Calculated properties

* SrCaZrPbO6 (space group R3), under uniaxial strain of +1.6% in the [1-100] direction: DFT-PBEsol volume per atom 14.0 Å³ per atom
* CaBiAsO6 (space group P312), +1% (11-20) biaxial strain: DFT (r2SCAN) volume per atom 13.3 Å³ per atom
* B3AlN2As2 (space group Cm): MS-PBEl volume per atom 11.1 Å³ per atom
* Zr4PdAg (space group Cmmm): EAM (force field) (remark: doubtful: it relaxed to a cell whose proportions differ from the given one's by over 8%) volume per atom 21.2 Å³ per atom
* hcp Ir (space group P63/mmc): DFT-PBEsol volume per atom 14.1 Å³ per atom; vs experiment: Ir (Fm-3m): volume = 14.15 Å³/atom (diffraction)
* TaRuRhAl (space group I-4m2): hybrid DFT (HSE06) volume per atom 14.5 Å³ per atom
* Pb5Se3Te2 (space group Immm), at 4 GPa: GFN1-xTB (tight binding) volume per atom 26.5 Å³ per atom
* Ti2Pt2InBi (space group I-42d): DFT-PBEsol volume per atom 20.1 Å³ per atom